At the DFT-r2SCAN level, rhombohedral Sc3RhO6 (R-3) shows a shear modulus of 73 GPa and a Young's modulus E of 193 GPa.
According to DFT-r2SCAN, trigonal La4MgW8O27 (P-3c1) has a shear modulus of 97 GPa and a Young's modulus E of 251 GPa.
According to DFT-r2SCAN, OsB (P-6m2) has a shear modulus of 233 GPa and a Young's modulus E of 579 GPa.
At the DFT-r2SCAN level, CaPr2Ni2 (P-6m2) shows a shear modulus of 13 GPa and a Young's modulus E of 34 GPa.
According to DFT-r2SCAN, pyrite-type manganese diselenide (Pa-3) has a shear modulus of 32 GPa and a Young's modulus E of 82 GPa.
According to DFT-r2SCAN, tetragonal Rh2Zn3 (I4/mmm) has a shear modulus of 68 GPa and a Young's modulus E of 179 GPa.
According to DFT-r2SCAN, orthorhombic Ac3NbO7 (Cmm2) has a shear modulus of 60 GPa and a Young's modulus E of 156 GPa.
According to DFT-r2SCAN, monoclinic BeGaHfN3 (Cc) has a shear modulus of 71 GPa and a Young's modulus E of 187 GPa.
According to DFT-r2SCAN, hexagonal MnTiS2 (P-6m2) has a shear modulus of 39 GPa and a Young's modulus E of 104 GPa.
At the r2SCAN+U level, MgRh2TiO6 (Pc) shows a shear modulus of 87 GPa and a Young's modulus E of 231 GPa.
At the DFT-r2SCAN level, orthorhombic ordered AuIn0.5Al0.5Te2 (I222) shows a shear modulus of 10 GPa and a Young's modulus E of 25 GPa.
At the DFT-r2SCAN level, rhombohedral ZrSnO3 (R3m) shows a shear modulus of 47 GPa and a Young's modulus E of 125 GPa.
At the r2SCAN+rVV10 level, GaAl2Si4As3 (R3m) shows a shear modulus of 53 GPa and a Young's modulus E of 131 GPa.
According to DFT-r2SCAN, orthorhombic TaOsP (Pnma) has a shear modulus of 114 GPa and a Young's modulus E of 304 GPa.
According to DFT-PBEsol, SrSc3Te6 (C2/m) has a shear modulus of 15 GPa and a Young's modulus E of 38 GPa.
At the r2SCAN+rVV10 level, tetragonal LiBi3 (P4/mmm) shows a shear modulus of 13 GPa and a Young's modulus E of 36 GPa.
In the lab, SnO2 (P42/mnm) shows a shear modulus of 101.7 GPa and a Young's modulus of 233 GPa. At the r2SCAN+rVV10 level, SnO2 (I-43m) shows a shear modulus of 5 GPa and a Young's modulus E of 14 GPa.
According to DFT-r2SCAN, trigonal Hf6O2N (P-31m) has a shear modulus of 123 GPa and a Young's modulus E of 304 GPa.
At the DFT-r2SCAN level, Al16SiSb15 (I-43m) shows a shear modulus of 27 GPa and a Young's modulus E of 70 GPa.
According to r2SCAN+rVV10, triclinic Si4B30As4P (P-1) has a shear modulus of 138 GPa and a Young's modulus E of 325 GPa.
At the r2SCAN+U level, lithium niobate-type magnesium titanate shows a shear modulus of 93 GPa and a Young's modulus E of 238 GPa.
At the DFT-r2SCAN level, orthorhombic PtCu5Zn3 (Imm2) shows a shear modulus of 43 GPa and a Young's modulus E of 119 GPa.
According to r2SCAN+D4, trigonal Pt2Rh3O6 (P-3m1) has a shear modulus of 51 GPa and a Young's modulus E of 134 GPa.
At the DFT-r2SCAN level, hexagonal Zr3SiC2 (P6_3/mmc) shows a shear modulus of 121 GPa and a Young's modulus E of 296 GPa.
According to DFT-PBEsol, MgPt2Al4 (R-3m) has a shear modulus of 49 GPa and a Young's modulus E of 130 GPa.
Experiment gives Mg2SiO4 (Imma) a shear modulus of 113.9 GPa (polycrystal, 295 K, resonant ultrasound spectroscopy). Experiment gives Mg2SiO4 (orthorhombic, Pnma) a Young's modulus of 201 GPa (polycrystal, 293 K). According to DFT-r2SCAN, wadsleyite (Mg2SiO4) (Imma) has a shear modulus of 115 GPa and a Young's modulus E of 283 GPa.
At the DFT (LDA) level, orthorhombic LaPtO (Cmcm) shows a shear modulus of 37 GPa and a Young's modulus E of 99 GPa.
At the DFT-r2SCAN level, CaAg2GeTe4 (I-42m) shows a shear modulus of 7 GPa and a Young's modulus E of 20 GPa.
At the DFT-r2SCAN level, orthorhombic Li5GeP3 (Imm2) shows a shear modulus of 37 GPa and a Young's modulus E of 86 GPa.
According to DFT-r2SCAN, orthorhombic Ag2In3AsS4 (Cmc2_1) has a shear modulus of 17 GPa and a Young's modulus E of 47 GPa.
According to r2SCAN+rVV10, orthorhombic CdZnAsI (Pna2_1) has a shear modulus of 13 GPa and a Young's modulus E of 34 GPa.
According to r2SCAN+rVV10, trigonal Cs2PdC2 (P-3m1) has a shear modulus of 13 GPa and a Young's modulus E of 35 GPa.